Simulation summary

Crystal  Symmetry  System  Functional  Remark  Result  expt.
SiGe  Pmm2  +0.8% biaxial strain in the (001) plane  PET-OMat-S (machine-learned potential)  without LO-TO splitting  highest Γ-point phonon frequency 454 1/cm  Si0.5Ge0.5 (diamond-type random alloy, Fd-3m): highest zone-centre phonon 490 cm⁻¹ (film, 300 K, Raman scattering)
InAlPAs  Pm  -  r²SCAN  -  harmonic mean of the directional hole effective masses 0.241 mₑ  -